We ran r2SCAN on NiKPS₄ (P4₂/mnm, tetragonal) (+3% biaxial strain parallel to (001), zero out-of-plane strain) and found that its theoretical E_gap is 1.17 eV.
When hexagonal LiO (P63/mmc) is calculated with GW (G₀W₀@PBE), the theoretical E_gap is 5.05 eV. In experiments on LiO (P63/mmc), the optical gap is 3.0 eV (powder, 295 K, UV/Vis diffuse reflectance).
We ran HSE06@PBE on aluminum orthotantalate (AlTaO₄) (Pbcn, orthorhombic) (+2% [010] uniaxial strain, lateral dimensions fixed) and found that its theoretical E_gap is 5.20 eV.
When potassium orthotungstate (K₂WO₄) (C2/m, monoclinic) (under biaxial strain of +1.6% in the (001) plane) is calculated with PBEsol, the first-shell O bond distance (max.) is 1.787 Å and the relative change in the (001) interplanar spacing is -0.751 %.
When VInMg₂O₆ (Cc, monoclinic) (under biaxial strain of +2% in the (001) plane) is calculated with r2SCAN, the energy relative to the unstrained structure is 4.468 meV atom⁻¹ and the average in-plane stress (tensile positive) is 3.095 GPa.
We ran r2SCAN on ordered PbS₀.₈Se₀.₂ (Immm, orthorhombic) (remark: doubtful: it includes the strain energy of another functional's geometry) and found that its formation energy from the elements is -0.67 eV atom⁻¹.
We ran MS2 on CuPd₂Mn (Fm3̄m, cubic) (remark: doubtful) and found that its mean carrier speed at the Fermi energy is 7.244 10⁵ m/s.
We ran PBE on Ti₂SnSrSe₆ (P4/mmm, tetragonal) (pressurized to 1.5 GPa) (remark: doubtful) and found that its DOS near E_F (about ±0.2 eV) is 0.361 states/eV per atom.
We ran MACE-MPA-0 (machine-learned potential) on ZrHf₂S₆ (Immm, orthorhombic) and found that its formation energy from the elements is -1.27 eV atom⁻¹.
When ε-elemental iron (-3% [112̄0] uniaxial strain) is calculated with PBEsol (remark: doubtful), the DOS near E_F (about ±0.2 eV) is 1.236 states/eV per atom and the mean carrier speed at the Fermi energy is 3.688 10⁵ m/s.
We ran MACE-MPA-0 (machine-learned potential) on BiLi₂SbO₆ (P4/m, tetragonal) (remark: without LO-TO splitting) and found that its top zone-centre optical mode is 754 cm⁻¹.
We ran PBE+U on Ba2YV3O8 (Cmmm) and found that its volume is 13.6 Å³ per atom.
When simple cubic elemental antimony is calculated with WC (remark: doubtful), the DOS near E_F (about ±0.2 eV) is 0.498 states/eV per atom.
We ran PW91 on PbTi2SnO6 (P4/mmm) (at 4.5 GPa) and found that its theoretical E_gap is 1.20 eV.
When In₈PdAu (C222, orthorhombic) is calculated with PBEsol (remark: doubtful: the k-mesh, or the interpolation on it, may be too coarse), the DOS near E_F (about ±0.2 eV) is 0.435 states/eV per atom.
When thallium bismuth diselenide (TlBiSe₂) (R3̄m, rhombohedral) is calculated with LAK, the volume is 32.4 Å³ per atom.
When Zr₂SrBaO₆ (Pmm2, orthorhombic) (-3% [100] uniaxial strain, lateral dimensions fixed) is calculated with PBEsol, the energy relative to the unstrained structure is 13.81 meV atom⁻¹ and the uniaxial stress (tension positive) is -9.821 GPa.
When NaBa4Bi3O (I4/mcm) (+3% uniaxial strain along [001]) is calculated with MACE-MPA-0 (machine-learned potential), the volume is 37.3 Å³ per atom.
We ran r2SCAN on Al₅Zn₂ (C2/m, monoclinic) and found that its volume is 15.6 Å³ per atom.
When NiCo₂RuSi₈ (P2/m, monoclinic) (under biaxial strain of -0.5% in the (001) plane) is calculated with PBEsol, the first-shell Co bond distance (max.) is 2.325 Å and the relative change in the (001) interplanar spacing is 0.542 %.
We ran r2SCAN on Rb2AgI3 (P-3m1) (on the lattice of K2AgI3) and found that its mean nearest-neighbor separation is 3.313 Å and its average Rb-site bond length (6 nearest neighbors) is 3.517 Å.
We ran GW (G₀W₀@PBEsol) on 2H-copper indium oxide and found that its theoretical E_gap is 1.28 eV.
When Bi₂Pb₄PN (Amm2, orthorhombic) is calculated with r2SCAN, the D_calc is 9.863 g/cm³, the mean nearest-neighbor separation is 2.790 Å, the unit cell dimension a is 5.449 Å, the b is 3.584 Å, the cell length c is 22.27 Å and the mean radius of the first coordination shell around the lead site is 2.699 Å.
When Al₂In₂SbAs₃ (Pm, monoclinic) is calculated with PET-OMat-S (machine-learned potential), the formation energy from the elements is -0.27 eV atom⁻¹.